Computed values

We ran DFT-LDA on InAl3P3Sb (#25) (remark: doubtful) and found that its CBM effective mass is 0.29 m₀.
When Cu4AlSn (#216) is calculated with DFT-LDA (remark: doubtful: it includes the strain energy of another functional's geometry), the formation energy is -0.03 eV atom⁻¹.
We ran PET-OMat-S (machine-learned potential) on CaZn2GaSi (I4mm) (remark: without LO-TO splitting) and found that its highest phonon wavenumber at q = 0 (without LO–TO splitting) is 334 cm^-1.
When YHTeSe (Pm) is calculated with PET-MAD-S 1.6+D3(BJ) (machine-learned potential), the average volume per atom is 26.9 Å^3/atom.
When Hg2SeTe (#156) (constrained to the Cd2SeTe lattice) is calculated with DFT (PBEsol) (remark: without LO-TO splitting), the highest phonon wavenumber at q = 0 (without LO–TO splitting) is 172 cm^-1.
We ran PET-OMAD-S (machine-learned potential) on InGa2AlP4 (#8) and found that its formation energy is -0.38 eV atom⁻¹.
We ran HSE06 hybrid DFT on CdBe3Se3Te (#160) and found that its formation energy is -0.69 eV atom⁻¹.
When TaHfMoRh (#99) is calculated with SCAN (remark: doubtful), the average electron speed at the Fermi level is 3.458 10⁵ m/s.
As measured, Gd2O3 (Ia-3) has a highest zone-centre phonon of 569 cm⁻¹ (powder, Raman). We ran PET-OMat-S (machine-learned potential) on B-type gadolinium sesquioxide (remark: without LO-TO splitting) and found that its highest phonon wavenumber at q = 0 (without LO–TO splitting) is 563 cm^-1.
When TaAl (#187) is calculated with DFT (PBEsol), the in-plane ρλ product is 8.136 10⁻¹⁶ Ω m² and the ρλ along the c-axis is 23.54 10⁻¹⁶ Ω m².
When Ca6SnO8 (#225) (at 4.5 GPa) is calculated with DFT-LDA, the calculated bandgap is 3.52 eV.
We ran DFT (PBEsol) on Cs2AuInH6 (Cm) and found that its calculated E_g (direct) is 3.551 eV.
When Pb4S2SeTe (I-4m2) is calculated with DFT-LDA, the lowest Γ-point phonon frequency excluding acoustic modes (imaginary reported as negative) is -43.69 cm^-1.
We ran OFR2 on antimony orthophosphate (SbPO4) (#63) and found that its formation energy is -1.82 eV atom⁻¹.
We ran HISS+SOC on barium gallate (BaGa2O4) (#88) and found that its bulk modulus is 117 GPa.
We ran DFT (PBEsol) on Al2AsSb (#31) (at 3 GPa) and found that its average volume per atom is 24.8 Å^3/atom.
We ran MS2 on Ti3Ni3GeSi2 (#189) (constrained to the Ti3Pd3GeSi2 lattice) and found that its electronic density of states near the Fermi level (within about 0.2 eV) is 0.561 states/eV per atom.
When NaTlI2 (#160) is calculated with DFT-LDA (remark: doubtful), the CBM effective mass is 0.49 m₀.
When Ta3Sn2PbSe6 (#189) is calculated with PET-MAD-S 1.6 (machine-learned potential), the G_VRH is 21.79 GPa, the VRH-averaged elastic modulus E is 57.80 GPa, the highest Γ-point phonon frequency of the simulation cell is 255.7 cm^-1, the alloy formation enthalpy from the P-6m2 parent compounds TaSnSe2 and TaPbSe2 is -1.393 meV atom⁻¹ and the VRH Poisson's ratio is 0.327.
We ran HSE12s on InAl3PAs3 (Pmm2) (at 8 GPa) and found that its calculated E_g (direct) is 1.849 eV.
We ran HSE12 on CdHg2TeSSe (#4) and found that its calculated bandgap is 0.99 eV.
We ran PET-MAD-S 1.6 (machine-learned potential) on In3Al3P2Sb4 (#156) and found that its bulk modulus is 53 GPa.
We ran PBEsol+DMFT on Ni6Te3Se (#146) (constrained to the Pd6Te3Se lattice) and found that its calculated bandgap is 0.00 eV.
When VSn2Se4Te2 (#12) is calculated with TPSS (remark: not the ground state), the electronic density of states near the Fermi level (within about 0.2 eV) is 0.641 states/eV per atom, the spin polarization near E_F is 30.24 % and the largest on-site spin moment is 1.549 μ_B.
When ZrTiW4Mo6 (#12) is calculated with PET-OMat-S (machine-learned potential) (remark: without LO-TO splitting), the highest phonon wavenumber at q = 0 (without LO–TO splitting) is 278 cm^-1.
We ran DFT (PBEsol) on CeNiAs (#194) and found that its net spin moment is 0.25 μ_B/atom.
When OsB2 (Pmmn) at ambient pressure is measured, the band gap is 0 eV (a metal, no gap). When RuB2-type osmium diboride (at 6 GPa) is calculated with DFT-LDA, the calculated bandgap is 0.00 eV.
We ran DFT (PBEsol) on HgIn2PbCl4 (C2/m) and found that its average volume per atom is 28.3 Å^3/atom.
When HfNb2Te6 (#162) is calculated with HSE06+D3(BJ), the average volume per atom is 24.8 Å^3/atom.
We ran r2SCAN meta-GGA on NaGaGeO4 (#82) and found that its formation energy is -2.00 eV atom⁻¹.
When Au2HgSnSeTe3 (Cm) is calculated with AM05, the electronic density of states near the Fermi level (within about 0.2 eV) is 0.150 states/eV per atom.
When PdSiTe (#216) (constrained to the PdGeTe lattice) is calculated with r2SCAN-L, the calculated bandgap is 0.00 eV.